Formula; Symmetry; System; Theory; Average volume per atom [Å³/atom]; measured
V3Pb2O9; Cc; -; r2SCAN+U; 13.7; V3Pb2O9 (P1): volume 13.55 Å³/atom (293 K, diffraction)
thortveitite (Sc2Si2O7); -; spin polarization neglected; r2SCAN; 11.5; Sc2Si2O7 (C2/m): volume 11.47 Å³/atom (diffraction)
Cu2YP2; P-3m1; -; r2SCAN; 16.8; -
GaSiO3; P1; -; r2SCAN; 14.9; -